formula & space group & system & theory & remark & result & measured \\
\hline
löllingite (FeAs$_{2}$) & - & at 4 GPa & PBEsol & - & elastic Debye temperature 548.3 K & FeAs2 (Pnnm) at ambient pressure: Debye temperature 510 K (single crystal, calorimetric, specific heat) \\
Na2LiSb & F-43m & - & MVS & - & hole mass (harmonic mean over directions) 0.380 m_e & - \\
iridium tin telluride (IrSnTe$_{4}$) & C2/m & +3% uniaxial strain along [001] & LDA & - & calculated band gap 0.0 eV & - \\
InAlP2 & R3m & +3% biaxial strain in the (11-20) plane & r2SCAN+D4 & - & mean electronic relative permittivity 8.583; long-wavelength refractive index (mean over directions) 2.930 & InAlP2 (alloy, F-43m): refractive index 2.9251 (film, at 1735.21 nm, spectroscopic ellipsometry at 1.735 µm) \\
SnSiC & Cm & - & r2SCAN+SOC & - & density of states within about 0.2 eV of the Fermi level 0.244 states/eV per atom & - \\
intermetallic CaPdSn & P4/nmm & - & r2SCAN+rVV10 & - & formation energy -0.8 eV/atom & - \\
zirconium palladium bismuth arsenide (Zr$_{3}$Pd$_{4}$BiAs$_{3}$) & I222 & - & r²SCAN & - & formation energy -0.7 eV/atom & - \\
Cl & I4/m & - & HISS & - & calculated smallest direct gap 5.150 eV & - \\
Ga5N3PAs & Imm2 & - & PET-OMAD-S (machine-learned potential) & without LO-TO splitting & highest zone-center phonon frequency 562 cm-1 & - \\
titanium gold boride (TiAuB) & Cmcm & - & HSE06 & - & density of states within about 0.2 eV of the Fermi level 0.266 states/eV per atom & - \\
AlPSiSe & P3m1 & - & rev-vdW-DF2 & - & formation energy -0.4 eV/atom & - \\
Ba3Si5 & P-62m & - & PET-OMAD-S (machine-learned potential) & - & formation energy -0.4 eV/atom & - \\
InScGaAl2N5 & Cm & - & PBEsol0 & - & volume 12 Å³/atom & - \\
intermetallic V$_{2}$MoCr & Fm$\bar{3}$m & +1.5% uniaxial strain along [110], other dimensions held & MACE-MPA-0 (machine-learned potential) & - & energy relative to the unstrained cell 3.084 meV/atom; uniaxial stress, positive in tension 4.826 GPa & - \\
SnSeTe & P$\bar{3}$m1 & - & rVV10 & - & density 6.150 g/cm³; mean distance to the nearest neighbour 2.988 Å; lattice constant a 4.265 Å; lattice constant c 11.15 Å; mean distance from the Sn site to its 6 nearest neighbours 2.988 Å & - \\
intermetallic YScCu & P4/nmm & - & PBEsol & - & formation energy -0.1 eV/atom & - \\